First-principles data

Task: estimate the r2SCAN+U result for Mg2VO3 (C2/m).
Answer: energy of formation -2.74 eV/atom

Task: estimate the DFT-r2SCAN result for MnFeSi5 (P4/nmm).
Answer: energy of formation -0.10 eV/atom

Task: estimate the r2SCAN+U result for Cu2B2O5 (C2/m, no. 12).
Answer: energy of formation -1.76 eV/atom

Task: estimate the r2SCAN+rVV10 result for YRhGaSb3 (Cmcm, no. 63).
Answer: energy of formation -0.46 eV/atom

Q: What does DFT-r2SCAN give for AlPO4 (I41/a) (no spin)?
A: The energy of formation is -2.67 eV/atom.
In the lab, AlPO4 (berlinite, hexagonal, P3121) shows a formation enthalpy of -1734 kJ/mol (298 K).

Task: estimate the DFT-r2SCAN result for SrZr2O5 (Cmmm, no. 65).
Answer: energy of formation -3.54 eV/atom

Task: estimate the r2SCAN+rVV10 result for Au2WSiTe5 (P-1).
Answer: energy of formation -0.03 eV/atom

Task: estimate the r2SCAN+rVV10 result for Ba4Sb2S (I-42d).
Answer: energy of formation -1.61 eV/atom

Task: estimate the DFT-r2SCAN result for Sr2TiReO6 (Fm-3m, no. 225).
Answer: energy of formation -2.90 eV/atom

Task: estimate the DFT-r2SCAN result for Sr4ZnO5 (Pnma, no. 62).
Answer: energy of formation -2.64 eV/atom

Q: What does HSE06+D3 give for RhMo2Te4 (P-1, no. 2)?
A: The energy of formation is -0.36 eV/atom.

Task: estimate the DFT-r2SCAN result for CsFeMoO5 (P21, no. 4).
Answer: energy of formation -2.03 eV/atom

Q: What does r2SCAN+rVV10 give for GeV2S7 (P1, no. 1)?
A: The energy of formation is -0.70 eV/atom.

Q: What does DFT-r2SCAN give for Pd8Si (C2/m, no. 12)?
A: The energy of formation is -0.28 eV/atom.

Task: estimate the DFT-r2SCAN result for HfMo2 (I4/mmm, no. 139).
Answer: energy of formation -0.12 eV/atom
Experiment gives HfMo2 (Fd-3m) a formation enthalpy of -19.2 kJ/mol, or -0.06633 eV/atom (powder, high-temperature direct synthesis calorimetry).

Q: What does DFT-r2SCAN give for V9In2Bi (P-3c1, no. 165)?
A: The energy of formation is 0.03 eV/atom.

Task: estimate the r2SCAN+U result for AgV2O5 (Pnma, no. 62).
Answer: energy of formation -2.01 eV/atom

Task: estimate the DFT-r2SCAN result for Ba2PtSiO6 (Fddd, no. 70).
Answer: energy of formation -2.40 eV/atom

Q: What does r2SCAN+rVV10 give for Al3Si4Sb3 (P3, no. 143)?
A: The energy of formation is -0.07 eV/atom.

Q: What does r2SCAN+rVV10 give for silicon ditelluride (P21/c, no. 14) (no spin)?
A: The energy of formation is -0.08 eV/atom.

Q: What does DFT-r2SCAN give for Pd3AgGe (Amm2)?
A: The energy of formation is -0.33 eV/atom.

Q: What does r2SCAN+rVV10 give for ZnFeAl2Te6 (P1)?
A: The energy of formation is -0.36 eV/atom.

Q: What does DFT-r2SCAN give for Y2CoTi2N5 (Cmcm, no. 63)?
A: The energy of formation is -1.50 eV/atom.

Task: estimate the DFT-r2SCAN result for Ti5C2S (C2/m, no. 12).
Answer: energy of formation -1.00 eV/atom

Q: What does r2SCAN+rVV10 give for InZrSbO6 (P21, no. 4)?
A: The energy of formation is -2.44 eV/atom.

Q: What does DFT-r2SCAN give for TiGe2N4 (R-3m)?
A: The energy of formation is -0.61 eV/atom.

Task: estimate the DFT-r2SCAN result for TiTaO3F3 (R3).
Answer: energy of formation -3.42 eV/atom

Q: What does DFT-r2SCAN give for Ti5MoC2N4 (P-3m1)?
A: The energy of formation is -1.46 eV/atom.

Task: estimate the DFT-r2SCAN result for CoNiIr3In2 (Cm, no. 8).
Answer: energy of formation 0.07 eV/atom

Q: What does DFT-r2SCAN give for BiAlO3 (P21, no. 4)?
A: The energy of formation is -2.24 eV/atom.

Task: estimate the r2SCAN+rVV10 result for YAu4P2F (Cmmm, no. 65).
Answer: energy of formation -0.83 eV/atom

Task: estimate the DFT-r2SCAN result for Nd2TiVO6 (P21/c, no. 14).
Answer: energy of formation -3.40 eV/atom